[PET-OMat-S (machine-learned potential)] NiPd2PtGe4 in Pm, -1% axial strain in the [100] direction: volume = 16.0 Å³/atom
[PBE+D3(BJ)] PtTe2 in P-3m1: volume = 24.0 Å³/atom [lab value: volume = 24.43 Å³/atom (diffraction)]
[DFT (r2SCAN)] orthorhombic tridymite (silicon(IV) oxide) in C222_1, +0.8% axial strain in the [100] direction: volume = 15.0 Å³/atom [lab value: unstrained SiO2 (C2221): volume = 15.08 Å³/atom (diffraction)]
[MACE-MPA-0 (machine-learned potential)] AlTiBi2O6 in P4/mmm: volume = 11.8 Å³/atom
[rSCAN] cubic zirconium oxide: volume = 10.9 Å³/atom [lab value: volume = 10.99 Å³/atom (diffraction)]
[DFT (PBEsol)] SnCd2S2Se in Imm2: volume = 21.9 Å³/atom
[DFT (PBE)] NaPb2S6I in Fm-3m: volume = 25.4 Å³/atom
[PBEsol+D3(BJ)] 4H-carborundum: volume = 10.3 Å³/atom [lab value: SiC (R3m): volume = 10.33 Å³/atom (diffraction)]
[DFT (PBEsol)] PbZnTe2 in I4/mcm: volume = 27.0 Å³/atom
[PBE+D3] beta′-ZnAg: volume = 15.7 Å³/atom [lab value: volume = 15.72 Å³/atom (diffraction)]
[DFT (PBE)] Sc2CaSi2O8 in P-3c1: volume = 14.9 Å³/atom
[MACE-MPA-0 (machine-learned potential)] Co2Ag3Cu in P2/m, at 4.5 GPa: volume = 14.4 Å³/atom